When tetragonal Mg$_{5}$SSe$_{4}$ (I4/mmm) (biaxial ε$_{∥}$ = +0.75%, (001) plane) is calculated with DFT-PBEsol, the lowest optical phonon frequency at Γ (imaginary shown as negative) is 63.89 cm-1, the average electronic part of the relative permittivity is 6.405, the n$_{∞}$ (orientational average) is 2.531 and the birefringence (n$_{e}$ − n$_{o}$) is -0.016.
When VOsPt2 (P4/mmm) is calculated with PET-OMat-S (machine-learned potential), the E$_{f}$ is -0.3 eV per atom.
As measured, Pt (Fm-3m) has a volume of 15.08 Å³/atom (diffraction). We ran DFT-PBEsol on Pt (P63/mmc) and found that its atomic volume is 15 Å^3/atom.
We ran DFT (r2SCAN) on Mg2ZnSe2Te (I-4m2) and found that its atomic volume is 27 Å^3/atom.
When BaMgO2 (P4/nmm) is calculated with MS2, the E$_{f}$ is -2.8 eV per atom.
We ran hybrid DFT (HSE06) on hexagonal LuTaP$_{2}$ (P6$_{3}$/mmc) and found that its E$_{f}$ is -1.3 eV per atom.
When tetragonal BaMg$_{2}$Ag$_{4}$ (I4/mmm) is calculated with DFT (LDA), the atomic volume is 21 Å^3/atom.
When LaNiCu2 (R3m) is calculated with DFT (r2SCAN), the density ρ is 7.515 g/cm^3, the ⟨d$_{NN}$⟩ is 2.533 angstrom, the length of lattice vector a is 4.151 angstrom, the c lattice constant is 14.43 angstrom and the average La-site bond length (2 nearest neighbors) is 2.839 angstrom.
When tetragonal Ag$_{2}$Pt$_{3}$Zn (P4/mmm) is calculated with PET-OMat-S (machine-learned potential), the K$_{0}$ is 156 GPa.
We ran DFT (r2SCAN) on tetragonal CsMnSe$_{2}$ (I$\bar{4}$m2) and found that its density ρ is 4.692 g/cm^3, its ⟨d$_{NN}$⟩ is 2.770 angstrom, its length of lattice vector a is 4.038 angstrom, its c lattice constant is 15.01 angstrom and its average Cs-site bond length (8 nearest neighbors) is 3.693 angstrom.
When orthorhombic TiAl$_{2}$Si (Cmcm) is calculated with DFT-PBEsol, the room-temperature resistivity is 34 uOhm cm.
Measurements on unstrained MoTe2 (2H hexagonal, P63/mmc) find a band gap of 0.83 eV. We ran DFT (LDA) on 2H-MoTe$_{2}$ (ε_[0001] = +2%, uniaxial) and found that its theoretical energy band gap is 0.8 eV.
When WCl6 (R-3) is calculated with HSE06+D3, the theoretical lowest direct band-gap energy E$_{dir}$ is 2.868 eV.
We ran DFT (r2SCAN) on Cu2In4SbPS4 (C222) and found that its atomic volume is 24 Å^3/atom.
When BaCaSnF8 (Cm) is calculated with DFT-PBEsol, the polycrystalline shear modulus in the Voigt-Reuss-Hill approximation is 15.99 GPa, the Young's modulus E in the Hill approximation is 43.54 GPa, the highest Γ-point phonon frequency of the simulation cell is 585.5 cm-1, the Ca$_{2}$SnF$_{8}$–Ba$_{2}$SnF$_{8}$ mixing energy (C2/m endmembers as reference) is 17.50 meV per atom, the Hill-averaged Poisson ratio is 0.362 and the v$_{L}$ (polycrystal) is 4.169 km s⁻¹.
When tetragonal Au$_{2}$ZnGeSe$_{4}$ (I$\bar{4}$2m) is calculated with PET-OMat-S (machine-learned potential), the E$_{f}$ is -0.2 eV per atom.